Computed values

Calculations on SmY2O4Cl (space group P4/mmm) with GGA-PBE yield a volume of 17.6 Å³/atom.
Calculations on Cd2O6SnTi (space group R3) (ε_biax = +1% in the (0001) plane) with GGA-PBEsol yield a volume of 12.6 Å³/atom.
With LDA, we obtain for NiCuAl6 (space group P-6m2) (at 3 GPa) a volume of 14.1 Å³/atom.
Calculations on Ba2NbO6Sc (space group Pmm2) with GGA-PBE yield a volume of 14.6 Å³/atom.
Calculations on Cd2Zn3S4Se (space group R3m) with Stillinger-Weber (force field) yield a volume of 22.4 Å³/atom.
Calculations on AuLiSnZn (space group F-43m) (under 3 GPa) with r2SCAN+SOC yield a volume of 16.7 Å³/atom.
With r²SCAN, we obtain for MgTi2O4 (space group Fd-3m) (at 5 GPa) a volume of 10.6 Å³/atom.
Calculations on CoNi2PtSi4 (space group Pm) (ε_biax = -2% in the (001) plane) with r²SCAN yield a volume of 12.3 Å³/atom.
As measured, O3SrV (Pm-3m) has a volume of 11.33 Å³/atom (diffraction). Calculations on cubic O3SrV with GGA-PBEsol yield a volume of 11.1 Å³/atom.
Calculations on Al2AsGaP2 (space group Imm2) with GGA-PBE yield a volume of 21.9 Å³/atom.
With PET-MAD-S 1.6 (machine-learned potential), we obtain for CdHgTe2 (space group R3m) a volume of 35.3 Å³/atom.
Calculations on C6HfSi3Zr2 (space group P31m) with GGA-PBE yield a volume of 13.4 Å³/atom.